{"formula": "trigonal Ni₅Cu₃In₄", "sg": "P3m1", "case": "+1% strain applied along the [0001] axis", "xc": "DFT (PBEsol)", "unit cell dimension a [Å]": 4.229, "c [Å]": 10.68, "density ρ [g/cm3]": 9.473, "average distance from each atom to its closest neighbor [Å]": 2.569, "shortest Ni–neighbor distance in the first coordination shell [Å]": 2.545, "longest center-to-vertex distance in the Ni coordination polyhedron [Å]": 3.074}
{"formula": "orthorhombic BaSrTi₂O₆ (BST 50/50)", "sg": "Amm2", "xc": "hybrid DFT (HSE06)", "calculated minimum direct energy gap [eV]": 3.737, "measured": "BaSrTi2O6 (alloy, Pm-3m): smallest direct gap = 3.96 eV (film, optical transmittance)"}